Computed values

DFT (PBE) predicts that SnIn2CuO6 (P-6m2, #187) has a density of states within about 0.2 eV of the Fermi level of 0.184 states/eV per atom, a spin polarisation near the Fermi level of 45.10 % and a largest spin moment on one atom of 0.596 μB.
In the lab, Na (Im-3m) shows a shear modulus of 1.7 GPa (295 K, acoustic), a Young's modulus of 6.8 GPa (bcc), a C11 of 7.3 GPa (300 K) and a C12 of 6.1 GPa (bcc, single crystal, 298 K). DFT (PBE) gives Na (sodium) (Im-3m, #229) a density of states within about 0.2 eV of the Fermi level of 0.459 states/eV per atom, a mean Fermi velocity of 10.71 10⁵ m/s, a shear modulus (Hill average) of 2.71 GPa, a Young's modulus (Hill average) of 7.31 GPa, an elastic constant C11 of 8.86 GPa and an elastic constant C12 of 7.51 GPa.
revPBE gives NiPt2Co (Cmmm, #65) a density of states within about 0.2 eV of the Fermi level of 1.252 states/eV per atom, a mean Fermi velocity of 3.008 10⁵ m/s, a spin polarisation near the Fermi level of -64.45 % and a largest spin moment on one atom of 2.000 μB.
DFT (PBEsol) predicts that CoFe4 (Fmmm, #69) (sheared by +2.25% between the [100] and [010] axes) has a density of states within about 0.2 eV of the Fermi level of 0.996 states/eV per atom, a spin polarisation near the Fermi level of 6.73 %, a largest spin moment on one atom of 2.384 μB, an energy relative to the unstrained cell of 1.960 meV/atom and a shear stress of 2.615 GPa.
DFT (PBE) gives CoRh (R-3m, #166) (+1.5% biaxial strain parallel to (0001)) a density of states within about 0.2 eV of the Fermi level of 1.512 states/eV per atom, a mean Fermi velocity of 3.403 10⁵ m/s, a spin polarisation near the Fermi level of -33.89 %, a largest spin moment on one atom of 1.903 μB, an energy relative to the unstrained cell of 7.797 meV/atom and a mean in-plane stress, positive in tension of 6.383 GPa.
r2SCAN+rVV10 gives VBiSe4 (Cmmm, #65) a density of states within about 0.2 eV of the Fermi level of 0.645 states/eV per atom, a spin polarisation near the Fermi level of 34.97 % and a largest spin moment on one atom of 1.282 μB.
DFT (PBEsol) gives Pd2Ag (Cmcm) (at 8 GPa) a density of states within about 0.2 eV of the Fermi level of 0.890 states/eV per atom.
DFT (r2SCAN) predicts that WS2 (tungsten disulphide) (P4_2/mnm, #136) has a density of states within about 0.2 eV of the Fermi level of 0.497 states/eV per atom.
DFT (PBEsol) predicts that Sc2AuZnGe2 (Pmm2) has a density of states within about 0.2 eV of the Fermi level of 0.444 states/eV per atom.
DFT (PBE) predicts that FeLaSi (P4/nmm, #129) (uniaxially strained by +1% along [110]) has a density of states within about 0.2 eV of the Fermi level of 0.937 states/eV per atom, an energy relative to the unstrained cell of 0.973 meV/atom and a uniaxial stress, positive in tension of 1.663 GPa.
PW91 predicts that Sr2TaSnO6 (P4/mmm) (remark: doubtful) has a density of states within about 0.2 eV of the Fermi level of 0.115 states/eV per atom.
DFT (PBE) gives Ru4YLaSb4 (C2/m, #12) (uniaxially strained by -0.75% along [001]) a density of states within about 0.2 eV of the Fermi level of 0.477 states/eV per atom, an energy relative to the unstrained cell of 0.406 meV/atom and a uniaxial stress, positive in tension of -0.745 GPa.